SnAgSc (P6₃mc)
functional: r2SCAN
length of lattice vector a: 4.585 angstrom
c-axis lattice parameter: 7.088 angstrom
volumetric mass density: 6.989 g cm⁻³
⟨dNN⟩: 2.805 angstrom

LaSrSi₄ (I-4m2)
functional: r2SCAN
length of lattice vector a: 4.449 angstrom
c-axis lattice parameter: 13.59 angstrom
volumetric mass density: 4.185 g cm⁻³
⟨dNN⟩: 2.600 angstrom

Ruddlesden–Popper Ti₂Sr₃O₇ (I4/mmm), -1.6% biaxial strain in the (001) plane
functional: r2SCAN
length of lattice vector a: 3.840 angstrom
c-axis lattice parameter: 20.57 angstrom
volumetric mass density: 5.154 g cm⁻³
⟨dNN⟩: 2.099 angstrom
minimum first-shell coordination distance d_min of Ti: 1.920 angstrom
maximum distance from Ti to its first-shell neighbors: 2.003 angstrom
measured: unstrained Ti2Sr3O7 (I4/mmm): a = 3.901, c = 20.339 Å (Rietveld refinement of powder X-ray diffraction)

AlB₂N₂P (I-4m2), -3% uniaxial strain along [110]
functional: r2SCAN
length of lattice vector a: 2.948 angstrom
c-axis lattice parameter: 12.73 angstrom
volumetric mass density: 3.231 g cm⁻³
⟨dNN⟩: 1.763 angstrom
minimum first-shell coordination distance d_min of B: 1.706 angstrom
maximum distance from B to its first-shell neighbors: 1.899 angstrom

Al₅N₄P (I-4m2)
functional: r2SCAN
length of lattice vector a: 3.255 angstrom
c-axis lattice parameter: 22.68 angstrom
volumetric mass density: 3.067 g cm⁻³
⟨dNN⟩: 1.958 angstrom

In₂Al₂N₂PAs (Pmm2)
functional: r2SCAN
length of lattice vector a: 3.826 angstrom
b: 7.097 angstrom
c-axis lattice parameter: 5.233 angstrom
volumetric mass density: 4.880 g cm⁻³
⟨dNN⟩: 2.143 angstrom
minimum first-shell coordination distance d_min of Al: 1.977 angstrom

ScTaO4 (C2/c), -1.2% biaxial strain in the (001) plane
functional: HSE06
length of lattice vector a: 6.675 angstrom
b: 10.51 angstrom
c-axis lattice parameter: 4.929 angstrom
volumetric mass density: 7.387 g cm⁻³
⟨dNN⟩: 1.934 angstrom
minimum first-shell coordination distance d_min of Sc: 2.109 angstrom

SnHf₂S₆ (P-3m1), at 1.5 GPa
functional: HSE06+D3
length of lattice vector a: 3.603 angstrom
c-axis lattice parameter: 17.36 angstrom
volumetric mass density: 5.682 g cm⁻³
⟨dNN⟩: 2.531 angstrom
minimum first-shell coordination distance d_min of S: 2.526 angstrom
maximum distance from S to its first-shell neighbors: 2.541 angstrom